First-principles data

Task: estimate the HSEsol result for orthorhombic Pt2 Rh1 Zn1 [Cmmm].
Answer: theoretical Eg 0.00 eV

Task: estimate the PBEsol result for cubic B3 In1 N4 [P-43m] (at 6 GPa) (remark: without LO-TO splitting).
Answer: highest phonon wavenumber at q = 0 (without LO–TO splitting) 1016 1/cm

Q: What does PET-OMAD-S (machine-learned potential) give for tetragonal Ag4 Ca1 Mg1 Se8 [I-4]?
A: The ΔHf is -0.37 eV per atom.

Task: estimate the PET-OMAD-S (machine-learned potential) result for stannite-type Ag2ZnSnS4 (remark: without LO-TO splitting).
Answer: highest phonon wavenumber at q = 0 (without LO–TO splitting) 330 1/cm

Q: What does HSE06 give for Cu2InGaTe4 [I-4]?
A: The theoretical minimum direct energy gap is 1.558 eV.
Experiment gives Cu2InGaTe4 (alloy, I-42d) a band gap of 1.27 eV (film, optical absorption).

Task: estimate the mBJ result for trigonal Mg1 O2 Zn1 [P3m1] (3 + 3 superlattice).
Answer: theoretical Eg 3.16 eV
When Mg1 O2 Zn1 (alloy, P63mc) is measured, the band gap is 4.5 eV (film).

Q: What does PBEsol give for CsCl-type CsI [Pm-3m]?
A: The volume per atom is 46.0 Å³ per atom.
As measured, it has a volume of 47.62 Å³/atom (diffraction).

Q: What does r2SCAN give for triclinic S2 Se3 Te1 Zn6 [P1] (-0.75% uniaxial strain along [001])?
A: The theoretical Eg is 1.92 eV.

Task: estimate the HSE06 result for hexagonal Au3 Ga2 Sr1 [P6/mmm].
Answer: theoretical Eg 0.00 eV

Task: estimate the r2SCAN result for tetragonal Al1 Cu1 Ga1 [I4mm].
Answer: product of resistivity and electron mean free path in the ab plane 6.210 10⁻¹⁶ Ω m² and ρ × λ parallel to the c axis 6.327 10⁻¹⁶ Ω m²

Q: What does PET-MAD-S 1.6+D3(BJ) (machine-learned potential) give for orthorhombic Cd4 Pb1 Se1 Te4 [Imm2]?
A: The volume per atom is 35.5 Å³ per atom.

Q: What does HSE06 give for cubic B1 In1 Zr3 [Pm-3m]?
A: The lowest zone-center optical phonon frequency (negative if imaginary) is 123.5 1/cm.